Calculated properties

HSE06@PBE run on tantalum pentoxide (space group Cmmm), (010) slab, 6.6 Å film finished: calculated direct band gap = 4.732 eV [expt.: bulk Ta2O5 (Amm2): band gap = 4.0 eV (powder, diffuse reflectance)]
r²SCAN+SOC run on ThRu₂B₂ (thorium ruthenium boride) (space group Fddd), (001) slab, 7.5 Å film (remark: doubtful: it includes the strain energy of another functional's geometry) finished: surface energy γ = 2.31 J m⁻²
HSE06 run on lanthanum copper oxyselenide (space group P4/nmm), (100) slab, 4.0 Å film finished: electron affinity (EA) = 2.48 eV
PBE run on ordered Hf₀.₂₅Ti₀.₇₅Si₂ (space group C222), substitutional Ga impurity at the Si site (GaSi) (site 1 of 3), 1 in 16 (remark: doubtful: it includes the strain energy of another functional's geometry) finished: substitutional energy = 0.58 eV
PBE run on Ni₂AlAs (nickel aluminum arsenide) (space group Pmc2₁) finished: min. optical phonon freq. at Γ (imag. as negative) = 107.8 1/cm
r²SCAN run on ordered CdSe₀.₂₅S₀.₇₅ (space group P4̄3m) finished: m_h* (harmonic average over directions) = 0.316 m₀, isotropic shear modulus μ (Hill approximation) = 16.57 GPa, Young's modulus E in the Hill approximation = 45.42 GPa, enthalpy of mixing ΔH_mix from the F4̄3m end members CdSe and CdS = 4.424 meV per atom, polycrystalline Poisson's ratio ν (Hill average) = 0.371, polycrystalline longitudinal sound velocity = 4.044 km/s
LDA run on Mo₆SnS₈ (molybdenum tin sulfide) (space group R3̄) (remark: doubtful) finished: density of states N(E) averaged over approximately E_F ± 0.4 eV = 0.496 states/eV per atom
PBEsol run on intermetallic Li₃Cd (space group Fm3̄m), (110) slab, 11.6 Å film finished: surface energy γ = 0.65 J m⁻²
PBE+D3(BJ) run on BiSb₃S₃Te₃ (space group Cm) finished: calculated direct band gap = 0.400 eV
PBEsol run on ordered Ge₁.₅Si₁.₅N₄ (space group C2), substitutional In impurity at the Si site (InSi) (site 1 of 2), 1 in 6 finished: lattice constant a = 9.472 Å, unit cell dimension b = 6.826 Å, c = 6.617 Å, ⟨d⟩ from the doped site to its 4 NNs = 2.089 Å, relative change in volume per atom = 4.474 %
PBEsol run on ordered MoS₁.₅Se₀.₅ (space group P6̄m2) finished: calculated largest eigenvalue gap in the neighborhood of the Fermi level = 0.272 eV, calculated energy separation between the highest filled and lowest empty states = 0.272 eV [expt.: MoS1.5Se0.5 (alloy, P63/mmc): optical gap = 1.79 eV (1 layer, photoluminescence)]
PBE+SOC run on GeTe (space group Pnma), (100) surface, 6.0 Å film finished: calculated E_gap = 0.75 eV [expt.: bulk GeTe (amorphous): optical gap = 0.7 eV (amorphous)]